Computed values

compound; expt.; functional; a [Å]; unit-cell parameter b [Å]; length of lattice vector c [Å]; density [g/cm³]; mean NN distance [Å]; shortest interatomic distance [Å]
FeB-type HfSi; a = 6.889, b = 3.772, c = 5.223 Å (diffraction, on the paper's own axes), density 10.27 g/cm³ (FeB type); PBEsol; 6.842; 3.765; 5.210; 10.22; 2.572; 2.455